{"compound": "NbWMo2S8", "space_group": "Cm, No. 8", "method": "PBE+D3(BJ)", "mean spacing of the layers [Å]": 5.869}
{"compound": "ordered MoSe1.5Te0.5", "space_group": "P3m1, No. 156", "system": "neutral selenium vacancy defect (site 3 of 3), simulation box of 24 atoms", "method": "HSE06@PBE", "calculated widest gap near the Fermi level [eV]": 0.574, "calculated gap between filled and empty levels [eV]": 0.574, "experiment": "MoSe1.5Te0.5 (alloy, P63/mmc): optical gap = 1.42 eV (1 layer, photoluminescence peak)"}